Computed values

formula & symmetry & system & method & remark & top optical phonon [cm⁻¹] & experiment \\
\hline
Mg₂Cu₂S₃Se & #156 & - & SevenNet-l3i5 (machine-learned potential) & without LO-TO splitting & 350 & - \\
HfTiN₂ & #123 & external pressure of 2 GPa & PET-OMat-S (machine-learned potential) & without LO-TO splitting & 540 & - \\
PdNiZn₂ & #47 & - & PET-OMat-S (machine-learned potential) & without LO-TO splitting & 221 & - \\
zincblende GaSb & #216 & +1.5% equibiaxial strain in (110) & r²SCAN+SOC & without LO-TO splitting & 218 & unstrained GaSb (zinc blende, F-43m): highest zone-centre phonon 225.6 cm⁻¹ (Raman scattering) \\
CsICl₂ & #166 & - & LDA & without LO-TO splitting & 271 & - \\
Ge2SSe & - & sheet, +1% biaxial strain in its plane & PET-OMat-S (machine-learned potential) & doubtful: it relaxed to a cell whose proportions differ from the given one's by over 8%; without LO-TO splitting & 303 & - \\
SnSe & - & atomically thin sheet, +0.75% in-plane biaxial strain & GGA-PBE & without LO-TO splitting & 195 & - \\
WTaSi2 & P-6m2 & - & GGA-PBEsol & without LO-TO splitting & 424 & - \\
In₅Sb₃As₂ & #119 & - & GGA-PBEsol & without LO-TO splitting & 207 & - \\
InGaP2 & P3m1 & +0.8% biaxial strain in the (0001) plane & GGA-PBEsol & without LO-TO splitting & 349 & unstrained InGaP2 (alloy, F-43m): highest zone-centre phonon 372 cm⁻¹ (infrared transmission) \\
SiGe & P-6m2 & -1% biaxial strain in the (10-10) plane & GFN1-xTB (tight binding) & without LO-TO splitting & 394 & Si0.5Ge0.5 (diamond-type random alloy, Fd-3m): highest zone-centre phonon 490 cm⁻¹ (film, 300 K, Raman scattering) \\
CSi3 & P-4m2 & - & MACE-MPA-0 (machine-learned potential) & doubtful: it relaxed to a cell whose proportions differ from the given one's by over 8%; without LO-TO splitting & 538 & - \\
SnAu₃ & #139 & - & PET-OMat-S (machine-learned potential) & without LO-TO splitting & 110 & - \\
CuGaSTe & R3m & -1% uniaxial strain along [0001] & PET-MAD-S 1.6 (machine-learned potential) & without LO-TO splitting & 382 & - \\
trigonal Te & - & -0.75% equibiaxial strain in (101̄0) & GGA-PBEsol & without LO-TO splitting & 135 & unstrained Te (P3221): highest zone-centre phonon 142 cm⁻¹ (Raman) \\
TiSiC₂ & #186 & -1.6% equibiaxial strain in (112̄0) & GGA-PBE & without LO-TO splitting & 810 & - \\